Y$_{2}$MnNiO$_{6}$ (P$\bar{3}$m1), SL with (m, n) = (2, 2)
functional: LDA
formation energy: -2.67 eV per atom

Ga$_{2}$AlAs$_{3}$ (P3m1)
functional: PET-OMat-S (machine-learned potential)
formation energy: -0.38 eV per atom

Bi$_{2}$FeRuO$_{6}$ (R3), SL with (m, n) = (1, 1)
functional: HSE06
remark: doubtful
largest spin moment on one atom: 4.139 μB

ordered Si$_{0.5}$Ge$_{0.5}$C$_{3}$ (P$\bar{4}$m2), SL with (m, n) = (1, 1)
functional: GFN1-xTB (tight binding)
bulk modulus: 303 GPa

AgAuCu$_{2}$Sn$_{2}$ (P4/mmm), SL with (m, n) = (2, 2)
functional: MACE-MPA-0 (machine-learned potential)
shear modulus (Hill average): 17.36 GPa
Young's modulus (Hill average): 48.20 GPa
Poisson's ratio (Hill average): 0.388
longitudinal speed of sound in a polycrystal: 3.109 km/s
transverse speed of sound in a polycrystal: 1.329 km/s
elastic Debye temperature: 168.0 K

InAlSb2 (R3m)
functional: PBEsol
electron effective mass: 0.03 electron masses

CoNiAsP (P$\bar{3}$m1), SL with (m, n) = (4, 4)
functional: SevenNet-0 (machine-learned potential)
volume: 13.0 Å³ per atom

InTe, nanosheet
functional: HSE06
electron affinity: 3.61 eV

BiSbSTe$_{2}$, nanosheet, two monolayers in the same orientation, tellurium above tellurium
functional: HSE06@PBE
remark: doubtful
electron affinity: 4.07 eV

Hf$_{2}$SiGeO$_{8}$ (I$\bar{4}$)
functional: PBEsol
formation energy: -3.00 eV per atom

PtSe$_{2}$, nanosheet, 180°-twisted bilayer with Se directly above non-interfacial Se
functional: PBE+D3(BJ)
lattice constant a: 3.716 Å
mean distance to the nearest neighbour: 2.518 Å
height between the outermost atoms: 7.944 Å
spacing of the two layers' centres: 5.302 Å

Hg2PbGeO6 (R32), 2 + 2 superlattice
functional: r2SCAN
remark: doubtful: it includes the strain energy of another functional's geometry
formation energy: -0.91 eV per atom

Hf$_{2}$CoP (P2$_{1}$/m)
functional: PBE
density of states within about 0.4 eV of the Fermi level: 0.744 states/eV per atom

MgZnSi$_{2}$N$_{4}$ (P3m1), SL with (m, n) = (2, 2)
functional: PBEsol
density: 3.932 g/cm³
mean distance to the nearest neighbour: 1.782 Å
lattice constant a: 3.065 Å
lattice constant c: 20.96 Å
mean distance from Zn to its 4 nearest neighbours: 1.978 Å
mean distance from Mg to its 4 nearest neighbours: 1.999 Å

Ba$_{2}$TaSnO$_{6}$ (R$\bar{3}$m), SL with (m, n) = (2, 2)
functional: r2SCAN
remark: doubtful: it includes the strain energy of another functional's geometry
formation energy: -2.80 eV per atom

Mg$_{6}$O$_{4}$SeS (P$\bar{3}$m1), SL with (m, n) = (1, 1)
functional: SevenNet-l3i5 (machine-learned potential)
elastic constant C44: 49.83 GPa

Cu$_{3}$Se$_{2}$ (P4mm)
functional: PBE
formation energy: -0.08 eV per atom
experiment: Cu3Se2 (P-421m): formation enthalpy -98.9 kJ/mol (powder, 298.15 K, calorimetry)

Hf$_{5}$Nb (Cm)
functional: PET-OMAD-S (machine-learned potential)
volume: 21.0 Å³ per atom

Cs$_{2}$SnGeBr$_{6}$ (P4/mmm), SL with (m, n) = (1, 1)
functional: LDA
remark: doubtful: the gap is so narrow that the bands may be crossed or inverted
theoretical band gap: 0.13 eV
experiment: Cs2SnGeBr6 (alloy, Pm-3m): band gap 1.9 eV (diffuse reflectance)

NaLiBi$_{2}$Te$_{4}$ (Pmma), SL with (m, n) = (2, 2)
functional: AM05
remark: doubtful: the gap is so narrow that the bands may be inverted
electron effective mass: 0.06 electron masses

SnBiSbTe4, sheet, two layers, parallel, Te over Sb
functional: rev-vdW-DF2
remark: doubtful
ionization energy: 5.02 eV

GaNiZn$_{2}$Sb$_{2}$ (P$\bar{4}$m2), SL with (m, n) = (1, 1)
functional: PBEsol
density of states within about 0.4 eV of the Fermi level: 0.396 states/eV per atom

YGaSc$_{4}$N$_{6}$ (P2/m), SL with (m, n) = (1, 1)
functional: MACE-MPA-0 (machine-learned potential)
bulk modulus: 174 GPa

MoSeTe, nanosheet, parallel-stacked bilayer, Se on top of Te
functional: HSE06
remark: doubtful
ionization energy: 4.52 eV